Relaxed structures from a DFT study of Rh on Zr's site in Pb2ZrTiO6 (R3m)

They can include metastable forms and reference structures, such as a clean host or a free molecule. Learned potentials proposed many of the starting structures, and made any amorphous part.

A periodic cell (O36Pb12RhTi6Zr5, charge -1), relaxed in r2SCAN with forces of up to 0.22 eV/Å left:
60
Lattice="5.7339 -6.621 -4.7477 -2.867 8.2762 -4.7477 5.7339 6.621 4.7477" pbc="T T T"
O 4.28 2.458 -7.669
Ti 2.807 1.625 -6.21
O 4.3 0.839 -5.319
O 2.884 3.296 -5.275
O 4.326 5.746 -5.295
O 7.119 5.733 -5.294
O 1.44 5.819 -5.268
O 5.673 -1.713 -5.22
Pb 2.926 -1.661 -4.785
Pb 5.741 3.368 -4.805
Pb 0.005 3.313 -4.746
Zr 5.78 -0.001 -3.903
Zr 2.828 4.964 -3.881
Zr 8.631 5.034 -3.933
O 4.19 -0.743 -2.866
O 5.714 1.777 -2.87
O 7.119 4.102 -2.862
O 8.588 6.745 -2.863
O 2.904 6.75 -2.878
O 1.449 9.079 -2.926
O 7.242 -0.932 -2.843
O 1.321 4.091 -2.841
O 4.422 4.189 -2.848
O 4.178 9.115 -2.836
O 7.28 9.102 -2.836
Pb -0.003 7.045 -2.567
Pb 6.049 -3.47 -2.515
Pb 2.845 1.421 -2.491
Pb 8.649 1.903 -2.466
Pb 5.713 6.438 -2.466
Ti 2.884 -1.733 -1.499
Ti 0.027 3.346 -1.487
Ti 5.717 3.266 -1.509
Ti 2.935 8.234 -1.468
Ti 8.586 -1.563 -1.448
O 10.013 2.443 -0.574
O 7.182 2.491 -0.566
O 5.736 4.979 -0.562
O 1.429 7.452 -0.585
O 2.815 9.906 -0.551
O 2.858 -0.022 -0.55
O 8.578 -0.042 -0.462
O 1.377 2.483 -0.504
O 4.345 2.501 -0.501
O 7.188 7.448 -0.508
O 4.304 7.46 -0.524
O 4.365 12.387 -0.502
Pb 5.648 0.027 -0.03
Pb 0.086 0.121 -0.024
Pb 2.856 4.823 -0.002
Rh 2.862 1.65 0.674
Zr 8.6 1.673 0.913
Zr 5.707 6.557 0.914
O 2.861 3.311 1.829
O 8.649 3.46 1.864
O 4.205 5.676 1.919
O 7.286 5.821 1.906
O 5.744 8.34 1.88
O 4.303 10.601 1.877
Pb 5.374 3.094 2.196

A periodic cell (O36Pb12RhTi6Zr5, charge +1, atomic moments summing to 1.9 μB), relaxed in r2SCAN:
60
Lattice="5.7339 -6.621 -4.7477 -2.867 8.2762 -4.7477 5.7339 6.621 4.7477" pbc="T T T"
O 4.436 2.412 -7.795
O 1.613 2.522 -7.613
Ti 2.744 1.603 -6.206
O 4.296 0.855 -5.355
O 5.685 -1.678 -5.282
O 2.937 3.31 -5.327
O 7.133 5.737 -5.311
O 1.485 5.824 -5.341
O 4.335 5.762 -5.3
Pb 5.636 3.345 -4.859
Pb 2.974 -1.667 -4.8
Zr 5.797 0.012 -3.891
Zr 2.801 4.943 -3.883
Zr 8.576 5.013 -3.912
O 1.451 9.148 -3
O 4.212 -0.786 -2.904
O 5.65 1.779 -2.856
O 1.299 4.055 -2.858
O 4.392 4.19 -2.859
O 2.85 6.741 -2.878
O 8.596 6.766 -2.866
O 7.247 -0.945 -2.846
O 7.077 4.114 -2.807
O 4.19 9.076 -2.813
Pb 5.759 -3.306 -2.459
Pb 2.929 1.468 -2.515
Pb 8.737 1.846 -2.478
Pb 5.617 6.394 -2.501
Pb -0.042 6.834 -2.496
Ti 2.825 -1.725 -1.515
Ti 0.024 3.332 -1.488
Ti 5.773 3.271 -1.522
Ti 2.934 8.228 -1.461
Ti 8.576 -1.559 -1.444
O 2.954 0.037 -0.575
O 5.676 4.962 -0.557
O 1.388 7.487 -0.612
O 8.645 -0.024 -0.475
O 1.399 2.443 -0.504
O 4.236 2.491 -0.518
O 7.14 2.482 -0.523
O 10.001 2.483 -0.548
O 4.257 7.425 -0.503
O 7.162 7.47 -0.478
O 2.857 9.917 -0.547
O 4.382 12.432 -0.448
Pb 5.622 -0.028 -0.067
Pb -0.007 0.099 -0.069
Pb 2.884 4.831 -0.037
Pb 5.646 9.892 -0.002
Rh 2.866 1.636 0.689
Zr 8.571 1.65 0.925
Zr 5.719 6.537 0.921
O 2.942 3.241 1.764
O 8.658 3.438 1.901
O 4.198 5.633 1.902
O 7.272 5.783 1.94
O 5.627 8.32 1.902
O 4.294 10.629 1.902
Pb 5.428 3.12 2.213

A periodic cell (O36Pb12RhTi6Zr5, charge +3, atomic moments summing to 1.8 μB), relaxed in r2SCAN with forces of up to 0.19 eV/Å left:
60
Lattice="5.7339 -6.621 -4.7477 -2.867 8.2762 -4.7477 5.7339 6.621 4.7477" pbc="T T T"
O 4.522 2.232 -7.836
O 1.667 2.639 -7.596
Ti 2.763 1.613 -6.177
O 5.898 -1.696 -5.283
O 4.23 0.73 -5.326
O 3.06 3.316 -5.331
O 7.061 5.603 -5.326
O 1.371 5.693 -5.299
O 4.26 5.917 -5.297
Pb 5.702 3.308 -4.866
Pb 2.931 -1.655 -4.806
Zr 5.787 0.007 -3.852
Zr 2.838 4.949 -3.878
Zr 8.596 5.018 -3.907
O 1.484 9.367 -3.003
O 4.32 -1.013 -2.884
O 7.37 -0.805 -2.856
O 1.424 3.897 -2.851
O 2.642 6.775 -2.885
O 8.426 6.77 -2.857
O 1.627 -0.659 -2.775
O 5.578 1.755 -2.806
O 7.16 4.007 -2.806
O 4.456 4.274 -2.841
O 4.233 8.964 -2.82
Pb 5.794 -3.313 -2.477
Pb 2.879 1.6 -2.51
Pb 8.651 1.785 -2.466
Pb 5.712 6.45 -2.473
Pb 0.003 6.747 -2.454
Ti 2.867 -1.726 -1.517
Ti 5.795 3.306 -1.512
Ti -0.043 3.364 -1.537
Ti 8.598 -1.556 -1.43
Ti 2.942 8.209 -1.437
O 3.207 0.107 -0.554
O 1.381 2.184 -0.561
O 1.333 7.617 -0.589
O 8.805 0 -0.496
O 7.076 2.388 -0.5
O 9.958 2.632 -0.514
O 4.145 2.684 -0.476
O 5.866 4.979 -0.544
O 4.189 7.289 -0.496
O 7.094 7.602 -0.465
O 3.004 9.923 -0.534
O 4.27 12.636 -0.46
Pb 5.661 -0.007 -0.067
Pb 2.901 4.872 -0.073
Pb 0.028 0.09 -0.041
Pb 5.714 9.894 -0.033
Rh 2.87 1.647 0.683
Zr 8.588 1.657 0.933
Zr 5.734 6.543 0.945
O 2.546 3.205 1.695
O 8.4 3.429 1.944
O 4.292 5.429 1.877
O 5.478 8.328 1.906
O 4.422 10.818 1.933
Pb 5.623 3.183 2.254

A periodic cell (O36Pb12RhTi6Zr5, charge -3, atomic moments summing to 2 μB), relaxed in r2SCAN with forces of up to 0.18 eV/Å left:
60
Lattice="5.7339 -6.621 -4.7477 -2.867 8.2762 -4.7477 5.7339 6.621 4.7477" pbc="T T T"
O 4.188 2.378 -7.548
Pb 3.19 4.737 -7.271
Ti 2.838 1.624 -6.221
O 4.332 0.815 -5.3
O 3.006 3.324 -5.282
O 7.14 5.714 -5.278
O 5.792 -1.694 -5.223
O 1.369 5.752 -5.222
O 4.273 5.891 -5.23
Pb 5.716 3.318 -4.782
Zr 5.732 -0.027 -3.875
Zr 2.807 4.953 -3.884
Zr 8.614 5.025 -3.863
O 4.194 -0.895 -2.858
O 5.712 1.764 -2.913
O 7.191 3.997 -2.885
O 4.491 4.2 -2.934
O 4.282 8.998 -2.876
O 7.273 -0.754 -2.811
O 1.423 3.98 -2.811
O 2.971 6.649 -2.8
O 8.633 6.699 -2.791
O 1.63 8.932 -2.765
O 7.277 9.107 -2.779
Pb 5.503 6.568 -2.507
Pb -0.033 7.056 -2.541
Pb 8.551 1.656 -2.444
Pb 2.829 1.641 -2.318
Ti 2.917 -1.732 -1.533
Ti 8.589 -1.662 -1.462
Ti 5.77 3.315 -1.545
Ti -0.036 3.38 -1.518
Ti 2.837 8.278 -1.476
O 4.348 2.563 -0.696
O 2.759 -0.116 -0.622
O 8.649 0.039 -0.565
O 1.273 2.39 -0.602
O 7.142 2.415 -0.56
O 9.958 2.557 -0.578
O 5.804 4.981 -0.602
O 4.365 7.423 -0.575
O 4.248 12.381 -0.61
O 1.448 7.458 -0.503
O 7.218 7.475 -0.462
O 3 9.911 -0.525
Pb 0.3 0.153 -0.07
Pb 5.723 0.101 0.03
Pb 8.561 4.953 -0.022
Pb 5.622 9.852 -0.049
Pb 2.822 4.78 0.053
Rh 2.973 1.694 0.783
Zr 8.67 1.616 0.874
Zr 5.712 6.598 0.859
O 8.512 3.391 1.848
O 4.442 10.739 1.841
O 4.259 5.619 1.887
O 7.208 5.687 1.855
O 5.63 8.339 1.872
O 2.66 3.506 2.017
Pb 5.735 3.341 2.304

A periodic cell (O36Pb12RhTi6Zr5, charge -2, atomic moments summing to 1 μB), relaxed in r2SCAN with forces of up to 0.23 eV/Å left:
60
Lattice="5.7339 -6.621 -4.7477 -2.867 8.2762 -4.7477 5.7339 6.621 4.7477" pbc="T T T"
O 4.346 2.446 -7.646
O 1.625 2.509 -7.565
Ti 2.817 1.604 -6.211
O 4.353 0.853 -5.31
O 3.028 3.311 -5.308
O 7.142 5.723 -5.286
O 4.317 5.822 -5.256
O 5.77 -1.689 -5.232
O 1.38 5.775 -5.231
Pb 5.689 3.306 -4.789
Zr 5.716 -0.032 -3.875
Zr 2.794 4.927 -3.913
Zr 8.584 5.026 -3.862
O 4.174 -0.872 -2.851
O 5.693 1.748 -2.854
O 4.445 4.164 -2.876
O 4.299 9.004 -2.854
O 7.263 -0.826 -2.832
O 1.398 3.98 -2.844
O 7.171 4.018 -2.845
O 3.002 6.646 -2.84
O 8.677 6.753 -2.821
O 1.619 8.907 -2.802
Pb 6.091 -3.532 -2.551
Pb 5.468 6.502 -2.507
Pb -0.028 7.025 -2.548
Pb 2.748 1.63 -2.376
Pb 8.549 1.697 -2.424
Ti 2.921 -1.685 -1.504
Ti 8.61 -1.66 -1.481
Ti 5.716 3.27 -1.499
Ti -0.055 3.389 -1.53
Ti 2.839 8.294 -1.473
O 1.271 2.396 -0.625
O 9.947 2.557 -0.58
O 5.812 4.964 -0.571
O 4.353 7.409 -0.575
O 4.261 12.433 -0.582
O 2.842 -0.042 -0.543
O 8.632 -0.003 -0.547
O 7.145 2.418 -0.538
O 4.333 2.555 -0.519
O 1.459 7.467 -0.488
O 2.995 9.928 -0.527
O 7.242 7.499 -0.445
Pb 0.243 0.119 -0.071
Pb 5.739 0.051 0.019
Pb 2.806 4.831 0.023
Pb 8.55 4.92 -0.02
Pb 5.602 9.887 -0.049
Rh 2.95 1.682 0.743
Zr 8.674 1.621 0.89
Zr 5.689 6.594 0.86
O 4.4 10.725 1.836
O 2.73 3.412 1.914
O 8.494 3.402 1.872
O 4.243 5.631 1.886
O 7.219 5.753 1.895
O 5.633 8.343 1.856
Pb 5.754 3.352 2.314

A periodic cell (O36Pb12RhTi6Zr5, atomic moments summing to 0.9 μB), relaxed in r2SCAN with forces of up to 0.24 eV/Å left:
60
Lattice="5.7339 -6.621 -4.7477 -2.867 8.2762 -4.7477 5.7339 6.621 4.7477" pbc="T T T"
O 4.392 2.39 -7.744
Ti 2.754 1.602 -6.208
O 4.287 0.833 -5.335
O 2.951 3.305 -5.317
O 4.349 5.733 -5.303
O 7.129 5.723 -5.322
O 1.497 5.824 -5.35
O 5.657 -1.713 -5.229
Pb 5.623 3.374 -4.863
Pb 2.996 -1.67 -4.82
Zr 5.802 0.008 -3.909
Zr 2.774 4.942 -3.888
Zr 8.57 5.029 -3.913
O 4.196 -0.754 -2.896
O 5.631 1.776 -2.861
O 1.291 4.049 -2.857
O 4.388 4.192 -2.874
O 2.9 6.728 -2.881
O 8.585 6.765 -2.856
O 1.465 9.088 -2.941
O 7.238 -0.954 -2.841
O 7.074 4.11 -2.838
O 4.198 9.085 -2.817
O 7.325 9.145 -2.849
Pb 5.81 -3.34 -2.46
Pb 2.977 1.479 -2.515
Pb 8.739 1.863 -2.484
Pb 5.574 6.408 -2.492
Pb -0.042 6.964 -2.547
Ti 2.828 -1.731 -1.527
Ti 0.034 3.33 -1.483
Ti 5.766 3.268 -1.521
Ti 2.917 8.236 -1.464
Ti 8.583 -1.56 -1.448
O 2.966 0.027 -0.556
O 9.997 2.466 -0.558
O 5.669 4.964 -0.562
O 1.414 7.462 -0.587
O 8.629 -0.036 -0.469
O 1.372 2.449 -0.512
O 4.29 2.483 -0.53
O 7.155 2.489 -0.54
O 4.275 7.439 -0.518
O 7.165 7.472 -0.472
O 2.878 9.913 -0.545
O 4.396 12.434 -0.445
Pb 5.608 -0.012 -0.055
Pb 0.033 0.137 -0.044
Pb 2.879 4.835 -0.037
Pb 5.625 9.899 -0.001
Rh 2.863 1.636 0.686
Zr 8.577 1.656 0.913
Zr 5.729 6.532 0.916
O 2.916 3.245 1.766
O 8.67 3.448 1.884
O 4.188 5.635 1.889
O 7.271 5.786 1.946
O 5.606 8.316 1.893
O 4.267 10.618 1.893
Pb 5.398 3.096 2.195

A periodic cell (O36Pb12RhTi6Zr5, charge +2, atomic moments summing to 2.8 μB), relaxed in r2SCAN with forces of up to 0.15 eV/Å left:
60
Lattice="5.7339 -6.621 -4.7477 -2.867 8.2762 -4.7477 5.7339 6.621 4.7477" pbc="T T T"
O 4.488 2.282 -7.791
O 1.65 2.607 -7.596
Ti 2.769 1.614 -6.183
O 5.854 -1.695 -5.279
O 4.237 0.741 -5.322
O 3.037 3.311 -5.321
O 7.067 5.627 -5.317
O 1.385 5.714 -5.3
O 4.27 5.881 -5.306
Pb 5.696 3.33 -4.856
Pb 2.947 -1.648 -4.805
Zr 5.784 0.009 -3.863
Zr 2.839 4.965 -3.88
Zr 8.599 5.013 -3.905
O 1.478 9.315 -3.007
O 4.305 -0.975 -2.874
O 7.339 -0.841 -2.855
O 4.452 4.26 -2.851
O 2.692 6.767 -2.879
O 1.613 -0.697 -2.785
O 5.585 1.759 -2.821
O 1.415 3.923 -2.848
O 7.151 4.014 -2.81
O 8.457 6.756 -2.846
O 4.224 8.99 -2.823
Pb 5.804 -3.309 -2.471
Pb 2.883 1.603 -2.498
Pb 8.676 1.818 -2.466
Pb 5.719 6.453 -2.472
Pb -0.006 6.768 -2.477
Ti 2.859 -1.734 -1.527
Ti 5.78 3.296 -1.51
Ti -0.017 3.358 -1.516
Ti 8.596 -1.547 -1.438
Ti 2.945 8.212 -1.444
O 1.343 7.587 -0.598
O 8.749 0 -0.496
O 3.124 0.099 -0.54
O 1.382 2.256 -0.542
O 7.082 2.4 -0.505
O 4.17 2.64 -0.501
O 9.963 2.601 -0.524
O 5.836 4.978 -0.55
O 4.21 7.315 -0.5
O 7.104 7.578 -0.473
O 2.973 9.916 -0.537
O 4.289 12.576 -0.471
Pb 5.669 0 -0.075
Pb 0.038 0.08 -0.059
Pb 2.899 4.885 -0.078
Pb 5.712 9.906 -0.02
Rh 2.87 1.644 0.699
Zr 8.595 1.653 0.93
Zr 5.731 6.545 0.942
O 2.632 3.205 1.722
O 8.445 3.429 1.932
O 4.273 5.483 1.89
O 5.521 8.327 1.904
O 4.397 10.767 1.923
Pb 5.606 3.183 2.259

A periodic cell (O36Pb12RhTi6Zr5, charge +5), relaxed in r2SCAN with forces of up to 0.13 eV/Å left:
60
Lattice="5.7339 -6.621 -4.7477 -2.867 8.2762 -4.7477 5.7339 6.621 4.7477" pbc="T T T"
O 4.517 2.18 -7.817
O 1.715 2.817 -7.61
Ti 2.787 1.599 -6.176
O 4.212 5.907 -5.364
O 5.949 -1.698 -5.328
O 4.175 0.669 -5.292
O 3.092 3.307 -5.348
O 1.341 5.615 -5.326
O 7.026 5.568 -5.324
Pb 2.97 -1.632 -4.868
Pb 5.694 3.313 -4.932
Zr 5.802 -0.018 -3.854
Zr 2.856 4.944 -3.86
Zr 8.592 5.031 -3.928
O 1.462 9.392 -2.989
O 4.45 -1.272 -2.901
O 7.408 -0.751 -2.855
O 1.506 3.759 -2.855
O 2.598 6.742 -2.867
O 8.345 6.794 -2.875
O 1.745 -0.549 -2.81
O 5.412 1.675 -2.759
O 7.176 3.944 -2.795
O -1.274 4.259 -2.826
O 4.462 4.27 -2.845
O 4.268 8.922 -2.801
Pb 8.665 1.746 -2.53
Pb 5.685 6.534 -2.489
Pb 0.038 6.748 -2.475
Pb 5.795 -3.321 -2.416
Pb 2.912 1.679 -2.407
Ti 2.826 -1.774 -1.555
Ti -0.092 3.371 -1.564
Ti 5.83 3.358 -1.557
Ti 8.613 -1.548 -1.436
Ti 2.935 8.218 -1.436
O 3.244 0.141 -0.571
O 1.354 2.096 -0.563
O 1.297 7.629 -0.58
O 8.831 -0.022 -0.46
O 7.01 2.334 -0.498
O 4.003 2.719 -0.491
O 9.936 2.67 -0.524
O 5.859 4.959 -0.536
O 4.147 7.258 -0.476
O 7.059 7.623 -0.511
O 3.004 9.911 -0.518
O 4.234 12.67 -0.477
Pb 5.653 0.031 -0.071
Pb 2.912 4.899 -0.075
Pb 5.727 9.883 -0.089
Pb -0.002 0.115 -0.024
Rh 2.82 1.637 0.674
Zr 8.541 1.687 0.891
Zr 5.762 6.56 0.949
O 2.403 3.166 1.714
O 4.331 5.39 1.889
O 5.432 8.315 1.904
O 8.257 3.428 1.952
Pb 5.588 3.16 2.217

A periodic cell (O36Pb12RhTi6Zr5, charge +4, atomic moments summing to 0.9 μB), relaxed in r2SCAN with forces of up to 0.20 eV/Å left:
60
Lattice="5.7339 -6.621 -4.7477 -2.867 8.2762 -4.7477 5.7339 6.621 4.7477" pbc="T T T"
O 4.496 2.195 -7.829
O 1.708 2.768 -7.612
Ti 2.792 1.6 -6.18
O 5.912 -1.702 -5.303
O 4.192 0.696 -5.295
O 3.078 3.316 -5.348
O 1.351 5.632 -5.333
O 7.04 5.579 -5.334
O 4.225 5.918 -5.343
Pb 5.697 3.301 -4.912
Pb 2.958 -1.643 -4.843
Zr 5.813 -0.008 -3.858
Zr 2.842 4.956 -3.866
Zr 8.579 5.023 -3.923
O 1.457 9.37 -2.995
O 4.404 -1.186 -2.895
O 7.396 -0.778 -2.851
O 1.422 3.883 -2.86
O 2.622 6.76 -2.879
O 8.358 6.792 -2.875
O 1.671 -0.655 -2.806
O 5.534 1.703 -2.786
O 7.159 3.975 -2.793
O 4.439 4.248 -2.839
O 4.254 8.934 -2.82
Pb 2.899 1.653 -2.498
Pb 8.659 1.76 -2.503
Pb 5.692 6.517 -2.486
Pb 0.028 6.722 -2.488
Pb 5.796 -3.318 -2.428
Ti 5.811 3.332 -1.552
Ti -0.079 3.377 -1.559
Ti 2.825 -1.747 -1.539
Ti 8.606 -1.554 -1.444
Ti 2.936 8.215 -1.438
O 3.218 0.1 -0.56
O 5.853 4.97 -0.555
O 1.321 7.615 -0.586
O 8.841 -0.021 -0.48
O 1.348 2.143 -0.538
O 7.036 2.352 -0.496
O 9.934 2.649 -0.52
O 4.085 2.685 -0.452
O 4.17 7.284 -0.488
O 7.075 7.617 -0.506
O 2.992 9.923 -0.537
O 4.245 12.661 -0.453
Pb 5.641 0.034 -0.072
Pb 2.914 4.863 -0.089
Pb 5.717 9.888 -0.072
Pb 0.01 0.136 -0.03
Rh 2.826 1.629 0.677
Zr 8.55 1.684 0.902
Zr 5.751 6.548 0.941
O 2.437 3.165 1.733
O 4.316 5.396 1.874
O 5.466 8.311 1.914
O 4.415 10.836 1.93
O 8.307 3.41 1.964
Pb 5.589 3.17 2.215

A periodic cell (O36Pb12RhTi6Zr5, charge +6, atomic moments summing to 1 μB), relaxed in r2SCAN with forces of up to 0.13 eV/Å left:
60
Lattice="5.7339 -6.621 -4.7477 -2.867 8.2762 -4.7477 5.7339 6.621 4.7477" pbc="T T T"
O 1.64 2.625 -7.589
Ti 2.727 1.626 -6.191
O 5.947 -1.613 -5.406
O 4.235 0.697 -5.379
O 3.078 3.285 -5.318
O 1.36 5.686 -5.328
O 7.081 5.744 -5.258
O 4.278 5.95 -5.227
Pb 2.896 -1.573 -4.887
Pb 5.669 3.273 -4.841
Zr 2.858 5.024 -3.939
Zr 8.584 5.042 -3.927
Zr 5.766 -0.044 -3.844
O -1.153 8.578 -3.238
O 4.312 -1.139 -2.956
O 1.522 3.746 -2.886
O 2.387 6.785 -2.873
O 4.214 8.863 -2.856
O 7.304 -0.93 -2.834
O 5.352 1.697 -2.778
O 7.146 3.972 -2.775
O 4.34 4.225 -2.761
O -1.222 4.309 -2.836
O 8.337 6.742 -2.823
O 1.367 9.352 -2.849
Pb 5.631 -3.279 -2.524
Pb 8.631 1.781 -2.518
Pb 3.035 2.011 -2.453
Pb 5.763 6.565 -2.5
O 0.6 10.555 -2.532
Pb 0.043 6.721 -2.317
Ti 2.844 -1.72 -1.6
Ti -0.122 3.349 -1.573
Ti 5.828 3.396 -1.499
Ti 8.623 -1.487 -1.4
Ti 2.942 8.289 -1.411
O 3.17 0.241 -0.893
O 8.73 0.078 -0.523
O 1.408 2.216 -0.51
O 7.02 2.366 -0.485
O 4.051 2.673 -0.474
O 9.953 2.705 -0.496
O 5.798 4.975 -0.518
O 4.146 7.275 -0.499
O 1.304 7.643 -0.525
O 2.998 9.915 -0.487
O 4.266 12.659 -0.472
O 7.075 7.606 -0.448
Pb 5.819 0.02 -0.199
Pb 2.957 5.013 -0.209
Pb 5.739 9.984 -0.112
Rh 2.834 1.459 0.528
Zr 8.559 1.677 0.93
Zr 5.719 6.633 0.949
O 4.239 5.457 1.879
O 7.274 5.818 1.908
O 8.424 3.368 2.003
O 5.407 8.362 1.961
Pb 5.753 3.479 2.197
Pb 5.695 6.63 4.662

A periodic cell (O36Pb12RhTi6Zr5, charge -5), relaxed in r2SCAN with forces of up to 0.17 eV/Å left:
60
Lattice="5.7339 -6.621 -4.7477 -2.867 8.2762 -4.7477 5.7339 6.621 4.7477" pbc="T T T"
O 3.306 2.949 -7.755
Ti 2.869 1.753 -6.355
O 4.264 0.681 -5.269
O 4.377 5.646 -5.284
O 1.5 5.805 -5.345
O 7.154 5.769 -5.272
O 5.721 -1.799 -5.151
O 2.704 3.17 -5.105
Pb 5.702 3.411 -5.014
Pb 2.994 -1.419 -4.906
Zr 5.859 0.064 -3.932
Zr 2.854 5.01 -3.879
Zr 8.637 5.003 -3.948
O 3.097 -3.25 -2.895
O 4.284 -0.832 -2.913
O 5.788 1.773 -2.855
O 1.291 4.141 -2.878
O 2.873 6.769 -2.861
O 8.695 6.774 -2.911
O 4.12 9.224 -2.865
O 7.214 -0.868 -2.764
O 4.27 4.068 -2.799
O 1.613 9.201 -2.836
Rh -0.441 9.442 -2.825
O 7.099 4.308 -2.727
Pb 5.723 -3 -2.603
Pb -0.189 6.881 -2.579
Pb 8.865 1.559 -2.474
Pb 5.831 6.675 -2.502
O 6.782 8.855 -2.5
Pb 3.02 1.698 -2.41
Ti 2.857 -1.753 -1.591
Ti 5.876 3.333 -1.579
Ti 0.003 3.407 -1.6
Ti 2.906 8.242 -1.557
Ti 8.614 -1.648 -1.509
O 1.445 2.472 -0.763
O 2.951 -0.084 -0.716
O 10.143 2.278 -0.586
O 4.397 2.47 -0.623
O 7.236 7.178 -0.568
O 1.469 7.489 -0.559
O 4.399 7.556 -0.612
O 8.569 -0.026 -0.485
O 7.205 2.544 -0.541
O 5.554 4.9 -0.482
O 2.808 9.951 -0.524
O 4.422 12.359 -0.503
Pb 0.463 0.334 -0.299
Pb 2.963 4.379 -0.152
Pb 5.842 9.823 -0.203
Pb 5.305 0.244 -0.121
Zr 8.59 1.61 0.845
Zr 5.756 6.525 0.831
O 5.724 8.352 1.763
O 3.039 3.507 1.909
O 7.261 5.653 1.864
O 4.212 5.926 1.998
O 4.254 10.624 1.975
Pb 5.459 3.054 2.132

A periodic cell (O36Pb12RhTi6Zr5, charge -4, atomic moments summing to 0.9 μB), relaxed in r2SCAN with forces of up to 0.24 eV/Å left:
60
Lattice="5.7339 -6.621 -4.7477 -2.867 8.2762 -4.7477 5.7339 6.621 4.7477" pbc="T T T"
O 3.407 2.852 -7.764
O 3.018 0.16 -7.654
Ti 2.832 1.737 -6.314
O 1.501 5.809 -5.36
O 4.275 0.729 -5.29
O 4.375 5.648 -5.289
O 7.157 5.767 -5.277
O 5.689 -1.757 -5.197
O 2.692 3.192 -5.139
Pb 2.994 -1.434 -4.895
Pb 5.718 3.436 -4.932
Zr 5.853 0.059 -3.915
Zr 2.855 5.018 -3.882
Zr 8.639 5.037 -3.929
O 3.087 -3.235 -2.91
O 4.274 -0.813 -2.906
O 5.825 1.777 -2.87
O 1.252 4.185 -2.895
O 2.835 6.776 -2.882
O 7.208 -0.933 -2.789
O 4.276 4.069 -2.822
O 7.083 4.308 -2.757
O 1.662 9.228 -2.845
O 4.148 9.199 -2.849
Rh -0.363 9.531 -2.818
Pb 5.706 -3.042 -2.583
Pb 8.844 1.601 -2.487
Pb 5.797 6.696 -2.506
Pb -0.072 6.859 -2.513
O 6.827 8.856 -2.549
Pb 3.007 1.657 -2.373
Ti 2.843 -1.744 -1.576
Ti 5.87 3.339 -1.566
Ti -0.003 3.412 -1.61
Ti 8.607 -1.637 -1.503
Ti 2.909 8.266 -1.538
O 1.423 2.478 -0.771
O 2.909 -0.095 -0.663
O 10.142 2.277 -0.579
O 4.404 2.462 -0.645
O 7.222 2.546 -0.558
O 7.223 7.199 -0.577
O 1.453 7.453 -0.593
O 4.393 7.536 -0.62
O 8.567 -0.034 -0.501
O 5.571 4.899 -0.488
O 2.811 9.925 -0.496
O 4.428 12.312 -0.517
Pb 0.349 0.346 -0.348
Pb 5.808 9.847 -0.201
Pb 5.319 0.231 -0.117
Pb 2.958 4.356 -0.117
Zr 8.581 1.622 0.846
Zr 5.738 6.526 0.83
O 5.692 8.355 1.766
O 3.061 3.42 1.929
O 7.254 5.675 1.873
O 4.196 5.873 1.97
O 4.243 10.636 1.981
Pb 5.493 3.088 2.164

A periodic cell (O36Pb12RhTi6Zr5, charge +1, atomic moments summing to 1.9 μB), relaxed in r2SCAN:
60
Lattice="5.7339 -6.621 -4.7477 -2.867 8.2762 -4.7477 5.7339 6.621 4.7477" pbc="T T T"
O 4.234 2.572 -7.712
Ti 2.848 1.623 -6.201
O 5.814 -1.653 -5.3
O 4.302 0.845 -5.311
O 2.849 3.326 -5.278
O 7.079 5.734 -5.279
O 4.26 5.837 -5.314
O 1.337 5.786 -5.216
Pb 5.881 3.299 -4.874
Pb 0.169 3.343 -4.802
Zr 5.725 -0.001 -3.867
Zr 2.923 4.983 -3.875
Zr 8.658 4.991 -3.91
O 1.294 9.18 -2.983
O 7.283 -0.848 -2.863
O 1.371 4.12 -2.85
O 8.547 6.746 -2.861
O 2.744 6.802 -2.879
O 4.108 9.124 -2.87
O 4.223 -0.844 -2.815
O 5.79 1.773 -2.844
O 7.129 4.112 -2.844
O 4.43 4.193 -2.79
O 7.254 9.1 -2.821
Pb 5.968 -3.446 -2.528
Pb 2.722 1.53 -2.488
Pb 5.906 6.451 -2.489
Pb 0.145 6.672 -2.469
Pb 8.481 1.797 -2.443
Ti 2.914 -1.677 -1.494
Ti -0.053 3.345 -1.532
Ti 5.678 3.295 -1.499
Ti 2.98 8.234 -1.465
Ti 8.599 -1.564 -1.449
O 7.178 2.479 -0.564
O 1.401 7.526 -0.597
O 2.779 9.934 -0.572
O 4.242 12.451 -0.577
O 2.838 0.04 -0.525
O 8.57 -0.001 -0.498
O 1.487 2.45 -0.52
O 4.31 2.521 -0.468
O 10.051 2.508 -0.521
O 5.837 4.988 -0.539
O 4.291 7.459 -0.508
O 7.196 7.477 -0.512
Pb 5.721 0.042 -0.09
Pb 0.101 0.057 -0.036
Pb 2.803 4.859 -0.03
Pb 8.531 4.958 -0.02
Rh 2.845 1.669 0.732
Zr 8.613 1.666 0.921
Zr 5.682 6.599 0.915
O 2.688 3.315 1.778
O 8.508 3.445 1.905
O 4.24 5.645 1.934
O 7.277 5.851 1.898
O 5.824 8.379 1.909
O 4.389 10.692 1.92
Pb 5.712 3.298 2.285
